First-principles data

Compound & Symmetry & Case & measured & Functional & Remark & Result \\
\hline
tetragonal CaWO₄(001) surface & - & 5.8 Å film & - & GGA-PBEsol & doubtful: it includes the strain energy of another functional's geometry & specific surface energy 0.53 J m⁻² \\
Na₃Sn & I4/mmm & Pb_Sn, 1 in 8 & - & GGA-PBEsol & - & density of electronic states g(E) within roughly 0.4 eV on either side of the Fermi level 0.375 states/eV per atom \\
alpha-cristobalite SiO₂(001) surface & - & 7.1 Å film & SiO2 (amorphous): ionisation energy = 9.4 eV & WC & - & IP 7.87 eV \\
CoNiCu(100) surface & I4mm & 3.7 Å film & - & GGA-PBE & - & density of electronic states g(E) within roughly 0.2 eV on either side of the Fermi level 1.243 states/eV per atom; spin polarization near the Fermi level -73.79 %; maximum local spin moment 1.903 Bohr magnetons \\
ordered Zr₀.₇₅Ti₁.₂₅N & Amm2 & - & - & AM05 & - & density of electronic states g(E) within roughly 0.4 eV on either side of the Fermi level 0.534 states/eV per atom \\
KI & Fm3̄m & - & band gap = 6.0 eV (rocksalt) & HSE06@PBE & - & theoretical largest energy gap near the Fermi level 4.953 eV; theoretical energy of the lowest unoccupied state relative to the highest occupied state 4.953 eV \\
TiNbO₄(010) surface & Cmmm & 3.4 Å film & - & WC & - & work function Φ 5.16 eV \\
TiCrP & P6̄2m & Cu_Cr, 1 in 9 & - & PET-OMat-S (machine-learned potential) & - & energy of substitution 0.91 eV \\
HfTi3N2 & Amm2 & (010) surface, 10.4 Å film & - & GGA-PBEsol & - & density of electronic states g(E) within roughly 0.2 eV on either side of the Fermi level 0.745 states/eV per atom \\
4H-ZnS(112̄0) surface & - & 9.6 Å film & - & Stillinger-Weber (force field) & - & specific surface energy 1.19 J m⁻² \\
In₂AuSb₃ & Cm & Si_In, 1 in 10 & - & GGA-PBEsol & - & density of electronic states g(E) within roughly 0.4 eV on either side of the Fermi level 0.458 states/eV per atom \\
tetragonal BiOCl & - & two-dimensional (2D) nanosheet, 3 layers & bulk BiOCl (P4/nmm): band gap = 3.3 eV & HSE06@PBE & - & theoretical electronic band gap 3.64 eV \\
ordered Sn₀.₅Ge₀.₂₅Si₀.₂₅(112̄0) surface & P3m1 & 6.3 Å film, hydrogen-capped & - & r²SCAN & - & slab thickness between the outermost non-H nuclei 4.570 Å; minimum interatomic distance excluding H atoms 2.416 Å \\
Ti₂HgC₂ & P4mm & Cᵢ×, 40-atom cell & - & GGA-PBEsol & - & density of electronic states g(E) within roughly 0.4 eV on either side of the Fermi level 0.338 states/eV per atom \\
Ga4TeSe2S & P3m1 & neutral Ga-on-S antisite, 32-atom cell, from the pure elements & - & LDA & doubtful: it includes the strain energy of another functional's geometry & ΔE_f 2.85 eV \\
ordered Hf₀.₅Zr₀.₅S₂ & P2/m & two-dimensional (2D) nanosheet, 2 layers & - & LDA & - & IP 6.29 eV \\
CuCrS2 & R3m & neutral H interstitial, 28-atom cell & CuCrS2 (R3m): band gap = 0.83 eV (nanostructure, UV-vis-NIR absorption) & HSE03 & - & theoretical largest energy gap near the Fermi level 0.418 eV; theoretical energy of the lowest unoccupied state relative to the highest occupied state 0.296 eV; net spin magnetization integrated over the cell 20 Bohr magnetons; maximum local spin moment 3.106 Bohr magnetons \\
GeSc₂Se₂Te₂(100) surface & Imm2 & 14.0 Å film & - & GGA-PBEsol & - & mean nearest-neighbor separation 2.657 Å; slab thickness d between the centres of the outermost atoms 12.39 Å; minimum atomic pair distance r_min 2.545 Å \\
SnO2 & P63mc & sheet, 3 layers & SnO2 (P42/mnm): band gap = 3.6 eV (n-type) & HSE06@PBE & - & theoretical direct band gap 3.930 eV \\
Ga₃P₂As & Cm & - & - & LDA & doubtful: it includes the strain energy of another functional's geometry & formation energy -0.36 eV atom⁻¹ \\
Cs₂SnBr₃I₃ & Fmm2 & S_I (site 2 of 2), 16.7% S & - & WC & - & net spin magnetization integrated over the cell 1 Bohr magnetons; maximum local spin moment 0.301 Bohr magnetons \\
MgSnBi₂(112̄0) surface & R3m & 9.7 Å film & - & GGA-PBE & - & specific surface energy 0.29 J m⁻² \\
alpha-LiAlO₂ & - & V_Li×, 64-atom cell & - & LDA & - & theoretical largest energy gap near the Fermi level 6.145 eV; theoretical energy of the lowest unoccupied state relative to the highest occupied state 0.000 eV \\
ordered GaTe₀.₁₂₅Se₀.₃₇₅S₀.₅ & - & two-dimensional (2D) nanosheet & - & r²SCAN & - & mixing energy relative to isostructural Ga₂SeS and Ga₂TeS sheets 3.253 meV atom⁻¹ \\